compound & space group & case & theory & remark & result & expt. \\
\hline
Ga1 Ge4 Rb1 Se10 & P$\bar{1}$, no. 2 & - & r2SCAN+rVV10 & - & shear modulus μ 6 GPa; E-modulus 16 GPa & - \\
CsGaTe2 & C2/c & - & DFT-r2SCAN & - & volume 40.2 A^3/atom & volume = 38.40 Å³/atom (diffraction) \\
In2 O6 Zn3 & P2$_{1}$/m, no. 11 & - & DFT-r2SCAN & - & net magnetic moment μ 0.00 μB/atom & - \\
F15 Li1 Ta2 Zn2 & P3c1, no. 158 & - & DFT-r2SCAN & - & bulk modulus B 24 GPa & - \\
Ac1 O8 Tl1 W2 & I$\bar{4}$, no. 82 & neutral Tl monovacancy (VTl), Tl-rich & DFT-r2SCAN & - & formation energy E$_{f}$ 2.89 eV & - \\
Hf1 Mg1 Mn1 O4 & P4$_{1}$22, no. 91 & - & r2SCAN+U & - & volume 12.1 A^3/atom & - \\
Ce2Ta2C3 & Cmmm & - & DFT-r2SCAN & - & crystallographic density D$_{x}$ 10.93 g/cc; energy relative to competing phases 125 meV per atom; cohesive energy per atom 7.12 eV atom⁻¹; density of states at the Fermi energy 0.79 per eV per atom & - \\
O10 Ru3 Sr2 & P1, no. 1 & (10$\bar{2}$) face & DFT-r2SCAN & may be polar & specific surface energy 0.64 J/m2 & - \\